Hg3Zn2S5 (space group Cm) was studied in HSE06, where its atomic volume equals 23.4 Å³ per atom.
Within MACE-MPA-0 (machine-learned potential), LaAu2CdGa2 (space group P-3m1) is found to have an atomic volume of 21.6 Å³ per atom.
NaLaTi2O6 (space group P4/mmm) (at 5 GPa) was studied in PBEsol, where its atomic volume equals 11.3 Å³ per atom.
Within PET-OMat-S (machine-learned potential), Cs1 Mg1 Na1 Pb1 (space group Ama2) (+1.5% uniaxial strain parallel to [001]) is found to have an atomic volume of 42.4 Å³ per atom.
LaFCl2 (space group R3m) (at 2 GPa) was studied in r2SCAN+D3(BJ), where its atomic volume equals 22.2 Å³ per atom.
Within HSE06, Al5 Cu2 Ta1 (space group I4/mmm) is found to have an atomic volume of 14.6 Å³ per atom.
Within r2SCAN, Ag2 Ge1 S1 Se3 Zn1 (space group Cm) is found to have an atomic volume of 23.9 Å³ per atom.
Within WC, Bi1 La1 (space group P4/mmm) is found to have an atomic volume of 31.0 Å³ per atom.
Within HSEsol, B1 Si1 Ti3 (space group Cmcm) (P = 6 GPa) is found to have an atomic volume of 13.2 Å³ per atom.
Within HSE06, Ag1 Au5 Pd6 (space group P2/m) is found to have an atomic volume of 16.2 Å³ per atom.
Ba1 Ca2 O8 Si2 Zn1 (space group P-3m1) was studied in rigid-ion Morse (force field), where its atomic volume equals 12.5 Å³ per atom.
Within PBEsol, B20 MnSi ((110) in-plane biaxial strain of +1%) is found to have an atomic volume of 11.4 Å³ per atom. Experiment gives unstrained MnSi (P213) a volume of 11.82 Å³/atom (diffraction).